Calculated properties

r²SCAN run on Mn₂Ga₅ (P4/mbm), +3.6% biaxial strain parallel to (110) (remark: doubtful) finished: volume per atom = 15.7 Å³/atom [experimental value: unstrained Mn2Ga5 (P4/mbm): volume = 15.19 Å³/atom (293 K, diffraction)]
r2SCAN+SOC run on PtRu₈ (I4/mmm) finished: volume per atom = 13.7 Å³/atom
rev-vdW-DF2 run on ordered Sb₂S₁.₅Te₁.₅ (Cm) finished: volume per atom = 28.4 Å³/atom
LDA run on YRhZn4 (F-43m) finished: volume per atom = 14.2 Å³/atom
OFR2 run on Cd₃PtAu₂ (P4/mmm) finished: volume per atom = 17.8 Å³/atom
GGA-PBEsol run on TiAl3N4 (Pm-3m) finished: volume per atom = 8.6 Å³/atom
SevenNet-l3i5 (machine-learned potential) run on WSi₃C₄ (R3m) finished: volume per atom = 11.2 Å³/atom
PET-MAD-S 1.6 (machine-learned potential) run on In5GaAlN7 (R3m), -0.5% uniaxial strain along [0001] finished: volume per atom = 11.5 Å³/atom
MACE-MPA-0 (machine-learned potential) run on PdCdCu₃ (C2/c) finished: volume per atom = 14.4 Å³/atom
GGA-PBEsol run on Au₄In₃Sn₃Sb₂ (R3m) finished: volume per atom = 24.5 Å³/atom
MACE-MPA-0 (machine-learned potential) run on Ga₂Al₃PAs₄ (Imm2) finished: volume per atom = 22.9 Å³/atom
SevenNet-0 (machine-learned potential) run on FeCo2Ni (I-4m2), -0.8% biaxial strain in the (001) plane finished: volume per atom = 11.0 Å³/atom
GGA-PBEsol run on Al₄B₂As₅Sb (P3m1) finished: volume per atom = 20.7 Å³/atom
r2SCAN-L run on ZnNbVO₆ (Cm) finished: volume per atom = 11.7 Å³/atom
HISS run on Ta₂W₅ (R3̄m) finished: volume per atom = 16.3 Å³/atom
PET-MAD-S 1.6 (machine-learned potential) run on ZrSi₂ (Cmcm), +1% biaxial strain parallel to (010) finished: volume per atom = 17.0 Å³/atom [experimental value: unstrained ZrSi2 (Cmcm): volume = 16.71 Å³/atom (diffraction)]
GGA-PBEsol run on MnNi₂Al (P4/mmm) finished: volume per atom = 11.7 Å³/atom
r²SCAN run on Nb₃Sb₂ (R3̄m), at a pressure of 2 GPa finished: volume per atom = 21.1 Å³/atom
HSE run on Cu2Ag7 (P-31m), at 12 GPa finished: volume per atom = 15.0 Å³/atom
OFR2 run on Ti₂Nb₂B₃ (R3̄m) finished: volume per atom = 12.9 Å³/atom
r2SCAN+rVV10 run on Si2C3 (Imm2) finished: volume per atom = 10.4 Å³/atom
MACE-MPA-0 (machine-learned potential) run on HfInS₂ (R3̄m) finished: volume per atom = 26.5 Å³/atom
SevenNet-0 (machine-learned potential) run on Y₂Pt₄ZnPb₃ (P4̄m2) finished: volume per atom = 22.3 Å³/atom
HSEsol run on Rb₂SeCl₆ (Fm3̄m) finished: volume per atom = 27.4 Å³/atom [experimental value: volume = 27.59 Å³/atom (diffraction)]